We ran LDA on BaMnNiSb2 in F222, no. 22 and found that its calculated band gap is 0.00 eV.

When MgZrZn2 in P4/mmm is calculated with r²SCAN+SOC, the density of states within about 0.2 eV of the Fermi level is 0.481 states/eV per atom and the mean Fermi velocity is 5.456 10⁵ m/s.

We ran PBEsol on B2Ba3O12Sn3 in P-62m, no. 189 and found that its elastic constant C33 is 228.8 GPa, its elastic constant C44 is 30.77 GPa, its Poisson's ratio (Hill average) is 0.346, its longitudinal speed of sound in a polycrystal is 5.795 km/s, its transverse speed of sound in a polycrystal is 2.809 km/s and its elastic Debye temperature is 391.7 K.

When ordered MgSe0.2Te0.8 in I-4m2, no. 119 (-1% (001) biaxial strain) is calculated with SCAN, the energy relative to the unstrained cell is 0.822 meV/atom and the mean in-plane stress, positive in tension is -0.407 GPa.

We ran AM05 on RbTaF3 in Pm-3m (-1.5% biaxial strain in the (001) plane) and found that its density of states within about 0.2 eV of the Fermi level is 1.062 states/eV per atom.

When CrF6Ni in R-3, no. 148 is calculated with PBEsol, the net magnetic moment is 0.00 μB per atom.

We ran LDA on NaAlS2 in P-3m1 and found that its mean electron effective mass is 0.46 electron masses.

When TaW4Mo in Pm is calculated with PBEsol (remark: doubtful: it relaxed to a cell whose proportions differ from the given one's by over 8%), the density of states within about 0.4 eV of the Fermi level is 0.429 states/eV per atom and the highest zone-centre vibration of the computed cell is 260.5 cm⁻¹.

When AlCo2Ti in P4/mmm, no. 123 is calculated with optB88-vdW, the density of states within about 0.2 eV of the Fermi level is 0.633 states/eV per atom, the mean Fermi velocity is 2.921 10⁵ m/s, the spin polarisation near the Fermi level is 28.49 % and the largest spin moment on one atom is 0.446 μB. As measured, AlCo2Ti (Fm-3m) has an ordered moment of 0.35 μB (for Co).

When Mo3Ti in Fm-3m, no. 225 is calculated with r2SCAN, the density of states within about 0.2 eV of the Fermi level is 0.782 states/eV per atom and the mean Fermi velocity is 5.700 10⁵ m/s.

When As2CaGe2 in C2/m, no. 12 is calculated with rVV10, the calculated band gap is 0.00 eV.

When I7PbScSn in Cm, no. 8 is calculated with PET-OMAD-S (machine-learned potential), the volume is 37.8 Å³ per atom.

When W2Mo4RuIr in Pmmm is calculated with PET-OMAD-S (machine-learned potential), the bulk modulus is 285 GPa.

When Ca2NO3Ta in Cmcm, no. 63 is calculated with SevenNet-0 (machine-learned potential), the bulk modulus is 124 GPa.

We ran PBEsol on Cu2MnGeSe3Te in Cm and found that its formation energy is -0.18 eV per atom.

When LiHgBr3 in C2/m is calculated with optB88-vdW, the volume is 28.9 Å³ per atom.

We ran PBEsol on B2O3S3SrZr in P1, no. 1 (remark: doubtful) and found that its hole mass (harmonic mean over directions) is 3.307 m_e.

We ran AM05 on Sc5InN6 in P2/m and found that its calculated smallest direct gap is 0.441 eV.

We ran HSE06+D3 on ClHTeZr in R3m, no. 160 (remark: without LO-TO splitting) and found that its highest zone-center phonon frequency is 1186 cm⁻¹.

When Zr2CO in P4/mmm is calculated with PBEsol, the volume is 12.2 Å³ per atom.

We ran revTPSS on MgZnSe2 in R3m (at 6 GPa) and found that its calculated smallest direct gap is 2.180 eV.

We ran PBEsol on AlAu2InPt2Ti2 in P-4m2, no. 115 and found that its density of states within about 0.2 eV of the Fermi level is 0.572 states/eV per atom, its shear modulus (Hill average) is 30.99 GPa, its Young's modulus (Hill average) is 87.42 GPa, its elastic constant C11 is 229.1 GPa, its elastic constant C12 is 103.6 GPa and its elastic constant C13 is 154.4 GPa.

When Al3AsN2 in I-4m2, no. 119 is calculated with PET-OMAD-S (machine-learned potential), the volume is 13.7 Å³ per atom.

When GaSTi2 in R3m, no. 160 is calculated with PBEsol, the lowest optical phonon at the zone centre (negative if imaginary) is 116.8 cm⁻¹.